First-principles data

## 10H-zinc sulfide [P63mc]
DFT (LDA) results
calculated smallest direct gap: 1.978 eV
measured: ZnS (zincblende, F-43m): band gap = 3.8 eV (direct)

## cubic PbTiO3 [Pm-3m], started as Pmmm
GLLB-SC results
calculated smallest direct gap: 3.101 eV

## cubic potassium hexachlorostannate, (001)-plane biaxial strain: +2.25%
DFT (PBEsol) results
calculated smallest direct gap: 2.344 eV

## K6InAuS4 [R-3]
DFT (r2SCAN) results
calculated smallest direct gap: 0.981 eV

## Al2LuYO6 [P-3m1], [0001] axis strained uniaxially by +3.6%
WC results
calculated smallest direct gap: 3.796 eV

## Al2GaInN4 [I-42m], strained +4.5% in shear between [100] and [001]
DFT (PBEsol) results
calculated smallest direct gap: 1.655 eV

## Sn3KP3 [Pnma]
HSE06@PBE results
calculated smallest direct gap: 1.632 eV

## GaTlZnO4 [R3m]
HSE03 results
calculated smallest direct gap: 1.556 eV

## Sn3TiS7Se [P3m1]
HSE03 results
calculated smallest direct gap: 0.708 eV

## strontium aluminum tantalate [C2/m], +3% strain along the [010] axis, no transverse cell relaxation
HSEsol results
calculated smallest direct gap: 4.961 eV

## bismuth oxyselenide [I4/mmm], [001] axis strained uniaxially by -1.6%
PBE+D3(BJ) results
calculated smallest direct gap: 1.437 eV

## ZnMgO2 [P4/mmm], [110] axis strained uniaxially by -2.4%
HSE06@PBE results
calculated smallest direct gap: 4.247 eV
measured: ZnMgO2 (alloy, P63mc): band gap = 4.5 eV (film)

## cubic SbRb3 [Fm-3m]
DFT (PBE) results
calculated smallest direct gap: 0.545 eV
measured: band gap = 1.0 eV (cubic, Li3Bi type, p-type)

## AlB3N4 [Imm2], under 3 GPa
r2SCAN+D3(BJ) results
calculated smallest direct gap: 3.248 eV

## VZn2AsO7 [C2/m]
hybrid DFT (HSE06) results
calculated smallest direct gap: 4.148 eV

## As2Te2Se, nanosheet
DFT (PBEsol) results
calculated smallest direct gap: 1.125 eV

## PbTiBa2O6 [Amm2]
DFT (PBE) results
calculated smallest direct gap: 1.149 eV

## Ti2ZrHfO8 [Pmm2]
DFT (PBEsol) results
calculated smallest direct gap: 2.217 eV

## GaAl2N3 [P63mc]
hybrid DFT (HSE06) results
calculated smallest direct gap: 4.529 eV
measured: GaAl2N3 (alloy, P63mc): band gap = 4.87 eV (film, optical transmittance and reflectance)

## PbSiC2 [P3m1], (0001)-plane biaxial strain: -2%
DFT (r2SCAN) results
calculated smallest direct gap: 0.616 eV

## wurtzite GaP [P63mc]
DFT (LDA) results
calculated smallest direct gap: 1.273 eV
measured: GaP (P63mc): band gap = 2.19 eV (nanostructure, film, 10 K, photoluminescence excitation)

## CsSnClI2 [Pmmm], -1.5% uniaxial strain along [010]
hybrid DFT (HSE06) results
calculated smallest direct gap: 2.404 eV

## GaInY2O6 [R3], under 4 GPa
PBE0@PBE results
calculated smallest direct gap: 5.471 eV

## Ge2Y2Te5 [P-3m1], (0001)-plane biaxial strain: +1.5%
DFT (LDA) results
calculated smallest direct gap: 0.791 eV

## rock-salt lithium chloride [Fm-3m], under 3 GPa
mBJ results
calculated smallest direct gap: 8.896 eV
measured: LiCl (NaCl structure, Fm-3m) at ambient pressure: band gap = 9.4 eV

## chalcopyrite MgSiN2 [I-42d]
PBE+D3(BJ) results
calculated smallest direct gap: 3.702 eV
measured: MgSiN2 (Pna21): smallest direct gap = 6.35 eV (film, optical transmittance)

## Be2RbBO3F2 [R32], [0001] axis strained uniaxially by -3%
DFT (PBEsol) results
calculated smallest direct gap: 6.246 eV
measured: unstrained Be2RbBO3F2 (R32): optical gap = 8.18 eV (UV absorption edge)

## cubic perovskite lead zirconate
MS2 results
calculated smallest direct gap: 2.405 eV

## Sr2GaSbO6 [Fm-3m]
HSE06@PBE results
calculated smallest direct gap: 2.800 eV

## hexagonal La2O3 [P-3m1], +0.5% biaxial strain in the (0001) plane
hybrid DFT (HSE06) results
calculated smallest direct gap: 5.412 eV
measured: La2O3 (C-form, Ia-3): optical gap = 5.6 eV (film, onset of strong absorption, UV absorption edge)

## GaAlSc3N5 [Imm2], +2.25% biaxial strain in (010), no Poisson relaxation
hybrid DFT (HSE06) results
calculated smallest direct gap: 2.190 eV

## SiGe [Pnma], +1% uniaxial strain along [010]
PBE0 results
calculated smallest direct gap: 1.455 eV